Computed values

[DFT (r2SCAN)] Ba3Sn2 (P43212), (103) surface: surface energy = 0.53 J/m2
[DFT (r2SCAN)] RbScO2 (P6_3/mmc, #194): volume per atom = 14.7 Å^3/atom; vs expt.: volume = 14.63 Å³/atom (diffraction)
[DFT (r2SCAN)] Hf2Nb2C3 (R-3m, #166): ρ = 10.42 g/cm³, energy relative to competing phases = 9 meV per atom, Fermi-level density of states = 0.24 per eV per atom
[r2SCAN+rVV10] Hf5Te4 (I4/m): bulk modulus B = 88 GPa
[DFT (r2SCAN)] Sc5Rh2Al4 (Pbam), (021) surface: work function φ = 3.52 eV
[DFT (r2SCAN)] Sc4CoAs (P4/nbm, #125): largest atom-resolved magnetic moment = 1.42 Bohr magnetons, saturation magnetization = 0.00 T, absolute value of the spin polarization at EF = 0.00 %, ferromagnetic stabilization energy relative to the lowest competing magnetic order = -11.9 meV per magnetic atom
[DFT (r2SCAN)] Hf15SiO32 (P1, #1): ρ = 9.74 g/cm³, energy relative to competing phases = 52 meV per atom, energy of cohesion = 7.69 eV atom⁻¹
[the study of a defect (r2SCAN, against HSE06's band edges)] Ga7AlAs8 (F-43m, #216), tin incorporated on the arsenic sublattice (Sn_As): defect formation energy (DFE) with EF at the center of the band gap, under defect-favoring growth conditions = 0.85 eV, defect formation energy at mid-gap on the lowest-energy site under the most favorable growth conditions = 0.85 eV